Simulation summary

TaIrGe (space group F-43m) was studied in HSE, where its calculated direct band gap equals 2.498 eV.
Nb1 Ni4 Rh1 (space group No. 216) was studied in r²SCAN, where its a equals 6.598 Å, its calculated density equals 9.958 g cm⁻³, its ⟨dNN⟩ equals 2.459 Å and its average distance between Ni and its 6 nearest neighbours equals 2.333 Å.
Ca6 Hf1 S3 Se5 (space group No. 42) was studied in DFT-LDA, where its V/N equals 24 A^3/atom.
Within r²SCAN, F1 S1 Sc1 (space group No. 62) (remark: without LO-TO splitting) is found to have a highest optical phonon frequency at Γ of 401 1/cm.
Sr1 Te1 (space group No. 194) (under 3 GPa pressure) was studied in PET-MAD-S 1.6 (machine-learned potential) (remark: without LO-TO splitting), where its highest optical phonon frequency at Γ equals 177 1/cm.
Ge4 S1 Sr2 Te5 (space group No. 12) was studied in r²SCAN, where its lowest optical phonon frequency at Γ (imaginary shown as negative) equals -132.5 1/cm.
Al1 V6 Zn1 (space group No. 200) was studied in OFR2, where its electronic DOS in a window of about ±0.2 eV centered on the Fermi energy equals 1.823 states/eV per atom.
Within r²SCAN, SnGe4SSe4 (space group R3m) (-2% uniaxial strain along [0001]) (remark: without LO-TO splitting) is found to have a highest optical phonon frequency at Γ of 252 1/cm.
Within WC, perovskite Ti3AlC ((001)-plane biaxial strain: +2.4%) (remark: without LO-TO splitting) is found to have a highest optical phonon frequency at Γ of 729 1/cm.
Within DFT-LDA, Bi1 O6 Pb1 Pt1 (space group No. 149) ((0001)-plane biaxial strain: +1.2%) is found to have an electronic DOS in a window of about ±0.2 eV centered on the Fermi energy of 0.354 states/eV per atom.
kesterite Cu2ZnGeS4 (space group No. 82) ((100)-plane biaxial strain: +1%) was studied in HSE, where its calculated bandgap equals 2.0 eV. When unstrained Cu2ZnGeS4 (I-4) is measured, the band gap is 2.25 eV (single crystal, spectroscopic ellipsometry at room temperature).
Pt1 S1 Se3 Zr1 (space group No. 6) was studied in r²SCAN, where its calculated bandgap equals 0.4 eV.